Computed values

At the LDA level, a neutral vacancy on the cadmium sublattice in Sc$_{2}$CdSnO$_{6}$ (R3) (periodic cell with 40 atoms) shows a calculated largest energy gap near the Fermi level of 2.678 eV and a calculated gap between the highest occupied and lowest unoccupied levels of 0.000 eV. According to rMS-RPBEl, cinnabar-type HgSe (P3$_{2}$21) has a calculated largest energy gap near the Fermi level of 1.062 eV and a calculated gap between the highest occupied and lowest unoccupied levels of 1.062 eV. As measured, HgSe (F-43m) has a band gap of 0.0 eV (zero-gap material). At the SCAN level, a neutral oxygen interstitial in SrH$_{4}$O$_{2}$I$_{2}$ (C2/m) (periodic cell with 27 atoms) shows a calculated largest energy gap near the Fermi level of 3.121 eV and a calculated gap between the highest occupied and lowest unoccupied levels of 3.121 eV. At the DD-r²SCANH level, an iron-on-indium substitution (site 5 of 6) in In$_{8}$P$_{5}$As$_{3}$ (Cm) (substitution level 1/16) (remark: doubtful: the k-points may have missed a band edge, or a crossing of bands) shows a calculated largest energy gap near the Fermi level of 0.906 eV and a calculated gap between the highest occupied and lowest unoccupied levels of 0.906 eV. At the MS0 level, SrPt$_{4}$As$_{6}$ (C2/c) shows a calculated largest energy gap near the Fermi level of 0.212 eV and a calculated gap between the highest occupied and lowest unoccupied levels of 0.212 eV. At the r²SCAN+D3(BJ) level, Na substituting for Mg in Mg2PN3 (Cmc21) (1 in 16) shows a calculated largest energy gap near the Fermi level of 4.310 eV and a calculated gap between the highest occupied and lowest unoccupied levels of 0.000 eV. Measurements on undoped Mg2PN3 (Cmc21) find a band gap of 5.3 eV (powder, N K-edge X-ray emission and absorption spectroscopy). According to HSE06, an antimony-on-selenium substitution (site 3 of 3) in Cd$_{5}$ZnS$_{3}$Se$_{3}$ (R3) (substitution level 1/12) has a calculated largest energy gap near the Fermi level of 0.583 eV, a total spin magnetic moment of the cell of 1 μ_B and a largest local magnetic moment (spin contribution) of 0.375 μ_B. According to HSE06, CaInVF6 (P312) (remark: doubtful) has a calculated largest energy gap near the Fermi level of 3.207 eV. According to r2SCAN, a mercury-on-magnesium substitution in wurtzite MgTe (substitution level 1/18) has a calculated largest energy gap near the Fermi level of 2.347 eV and a calculated gap between the highest occupied and lowest unoccupied levels of 2.347 eV. Experiment gives undoped MgTe (β, wurtzite, P63mc) a band gap of 3.49 eV (direct). According to M06, a nickel-on-molybdenum substitution in 2H-MoSe$_{2}$ (substitution level 1/8) (remark: doubtful) has a calculated largest energy gap near the Fermi level of 0.775 eV and a calculated gap between the highest occupied and lowest unoccupied levels of 0.775 eV. Experiment gives undoped MoSe2 (layer-type, P63/mmc) a band gap of 1.1 eV. At the LDA level, Sc$_{4}$In$_{3}$AlN$_{8}$ (Pm) shows a calculated largest energy gap near the Fermi level of 1.024 eV and a calculated gap between the highest occupied and lowest unoccupied levels of 1.024 eV. At the HISS+SOC level, Ge substituting for Pb (site 4 of 4) in Pb4Sn2SeTe5 (P3m1) (1 in 12) shows a calculated largest energy gap near the Fermi level of 0.543 eV and a calculated gap between the highest occupied and lowest unoccupied levels of 0.543 eV. According to DD-PBE0, a neutral Zr vacancy in Hf3ZrO8 (Pm) (48-atom cell) has a calculated largest energy gap near the Fermi level of 2.637 eV, a calculated gap between the highest occupied and lowest unoccupied levels of 0.448 eV, a total spin magnetic moment of the cell of 4 μ_B and a largest local magnetic moment (spin contribution) of 0.834 μ_B. At the HSE06 level, a neutral indium antisite on the gallium site (site 2 of 2) in In$_{3}$Ga$_{2}$Al$_{2}$P$_{7}$ (R3m) (periodic cell with 42 atoms) shows a calculated largest energy gap near the Fermi level of 1.845 eV and a calculated gap between the highest occupied and lowest unoccupied levels of 1.845 eV. According to HSE06+D3(BJ), a chlorine-on-oxygen substitution (site 1 of 3) in V$_{3}$O$_{7}$ (Pmmn) (substitution level 1/28) (remark: doubtful) has a calculated largest energy gap near the Fermi level of 1.643 eV. According to HSE06, Mg substituting for Ag (site 3 of 4) in Ag2WO4 (Pnnm) (1 in 16) (remark: doubtful: it relaxed to a cell whose proportions differ from the given one's by over 8%) has a calculated largest energy gap near the Fermi level of 3.024 eV and a calculated gap between the highest occupied and lowest unoccupied levels of 0.000 eV. When undoped Ag2WO4 (β) is measured, the optical gap is 2.93 eV (powder, UV-vis diffuse reflectance). According to sX-LDA, 24R-SiC (R3m) has a calculated largest energy gap near the Fermi level of 2.271 eV and a calculated gap between the highest occupied and lowest unoccupied levels of 2.271 eV. Experimentally, SiC (R3m) has a band gap of 2.73 eV (24R, 8 K, exciton energy gap). According to HSE06, HfTi$_{2}$GeO$_{8}$ (Pm) has a calculated largest energy gap near the Fermi level of 4.558 eV and a calculated gap between the highest occupied and lowest unoccupied levels of 4.558 eV. According to HSE06, Ir substituting for Si (site 2 of 3) in BaSi2 (Pnma) (1 in 16) has a calculated largest energy gap near the Fermi level of 0.280 eV and a calculated gap between the highest occupied and lowest unoccupied levels of 0.000 eV. Experimentally, undoped BaSi2 (orthorhombic BaSi2 type, Pnma) has a band gap of 1.3 eV (300 K, indirect). According to HSE06, Se substituting for Br (3-fold site) in Rb2PoBr6 (I4/m) (1 in 24) has a calculated largest energy gap near the Fermi level of 1.738 eV, a calculated gap between the highest occupied and lowest unoccupied levels of 1.738 eV, a total spin magnetic moment of the cell of 1 μ_B and a largest local magnetic moment (spin contribution) of 0.679 μ_B. At the HSE06 level, Ca2SnGeTe4 (P2/m) shows a calculated largest energy gap near the Fermi level of 1.611 eV and a calculated gap between the highest occupied and lowest unoccupied levels of 1.611 eV. At the PBEsol+D3(BJ) level, a neutral vacancy on the tellurium sublattice (site 2 of 3) in Cd$_{2}$Hg$_{2}$STe$_{3}$ (Pmm2) (periodic cell with 32 atoms) shows a calculated largest energy gap near the Fermi level of 0.626 eV and a calculated gap between the highest occupied and lowest unoccupied levels of 0.626 eV. According to HISS, a 2D slab of Sb$_{4}$STe$_{5}$ has a calculated largest energy gap near the Fermi level of 1.191 eV and a calculated gap between the highest occupied and lowest unoccupied levels of 1.191 eV. According to HSEsol+SOC, a neutral mercury antisite on the selenium site in CdHg$_{3}$SeTe$_{3}$ (Amm2) (periodic cell with 32 atoms) has a calculated largest energy gap near the Fermi level of 0.277 eV and a calculated gap between the highest occupied and lowest unoccupied levels of 0.277 eV.